First-principles data

formula; symmetry; case; measured; functional; remark; result
BiMg₂Pd₂Pt; P4/nmm; -; -; DFT-r2SCAN; -; net magnetic moment 0.0 μB/atom
Al₁₂K₃N₁₀O₄; I-42m; -; -; r2SCAN+rVV10; -; volume 14 Å³/atom
Ba4Al9; I4/mmm; -; -; DFT-r2SCAN; -; formation energy 0.0 eV/atom
adelite (AsCaHMgO₅); -; -; -; DFT-HSE06; -; calculated band gap 6.0 eV
Cu₁₂Ni₂SiTe₁₂; P1; -; -; DFT-PBEsol; -; bulk modulus 35 GPa
HfSe₁₂TcTiZr₃; P1; -; -; r2SCAN+rVV10; -; "largest atomic moment 2.03 μB; magnetisation 0.00 T; lead of parallel spins over the best other order -27 meV per magnetic atom"
In₃SbSe₃; Pnma; -; -; r2SCAN+rVV10; -; formation energy -0.6 eV/atom
K4RuSb3F24; Pmmm; -; -; PBE0; the magnetic order is undecided; net magnetic moment 0.1 μB/atom
Co₃GaSb₂Ta₃ (010) surface; Imm2; spin-unpolarized; -; DFT-r2SCAN; -; work function 4.6 eV
BaBi2O6; P-31m; -; band gap 2.6 eV (powder, 295 K, diffuse reflectance), optical gap 2.6 eV (diffuse reflectance); QSGW with the vertex; -; "band gap by QSGW with the vertex 3.94 eV; least direct gap by QSGW with the vertex 3.98 eV"
Ge₂Rh₃Zr; P6₃/mmc; -; -; DFT-r2SCAN; -; bulk modulus 202 GPa
Be2GeO4; R-3; -; -; DFT-r2SCAN; -; "hole self-trapping energy 0.82 eV; depth of the self-trapped hole's level 2.08 eV"
Si₄W₃; I4/mmm; -; -; DFT-r2SCAN; -; bulk modulus 248 GPa
Bi4Cu2O4Te3; I4/mmm; -; -; DFT-HSE06; -; "calculated least direct gap 0.51 eV; calculated band gap with spin-orbit coupling 0.00 eV; density 9.15 g/cm³; energy above competing phases 9 meV/atom"
Ac₂S₂Te; P6₃/mmc; -; -; DFT-HSE06; -; "calculated least direct gap 3.33 eV; calculated band gap with spin-orbit coupling 2.90 eV"
ordered Ga₁.₅Al₀.₅O₃; R-3; -; -; DFT-r2SCAN; -; "shear modulus 115 GPa; Young's modulus 296 GPa"
Al₂FeSi; P6₃/mmc; -; -; DFT-r2SCAN; -; volume 13 Å³/atom
Be₃MgTe₄; P-4m2; -; -; r2SCAN+rVV10; -; "density 4.69 g/cm³; energy above competing phases 44 meV/atom; cohesive energy 3.50 eV/atom"
RbK6Mo3O13; P-1; -; -; r2SCAN+U; -; bulk modulus 23 GPa
Au₂C₃Zr₄ (001) surface; P4/mmm; -; -; DFT-r2SCAN; -; adsorption energy of F by r2SCAN -0.89 eV
SrMn3InAl7Te16; P1; -; -; DFT-HSE06; -; calculated band gap 2.1 eV
As₂MgSn; Pna2₁; -; -; r2SCAN+rVV10; -; formation energy -0.4 eV/atom
La₃NaSe₃Si; I4₁32; -; -; DFT-r2SCAN; -; volume 29 Å³/atom
CuN₂O₆; P2₁/c; -; -; r2SCAN+rVV10; the magnetic order is undecided; net magnetic moment 0.1 μB/atom
Ba3HfO5; P3121; -; -; DFT-HSE06; -; net magnetic moment 0.0 μB/atom
Cs₄Li₃MgSbTe₃; C2/m; -; -; HSE06+D3; -; net magnetic moment 0.0 μB/atom
pyrochlore Lu₂O₇Ti₂; -; -; -; DFT-HSE06; -; volume 11 Å³/atom
Cu6Au3BeZn5; Imm2; slab: large; -; DFT-r2SCAN; +4.28 eV on another face; adsorption energy of C less that of CO by r2SCAN 3.64 eV
IrLa₂Ni₂ (010) surface; Cmce; spin-unpolarized; -; DFT-r2SCAN; -; work function 2.6 eV
CaGa2O4; Cmcm; -; CaGa2O4 (P21/c): volume 13.29 Å³/atom (diffraction); DFT-r2SCAN; -; volume 10 Å³/atom
Cm₃TaO₇; Cmcm; -; -; r2SCAN+rVV10; -; mean electron effective mass 2.64 m_e
ordered MgSn₀.₅Si₀.₅P₂; I-4; -; -; r2SCAN+rVV10; -; volume 23 Å³/atom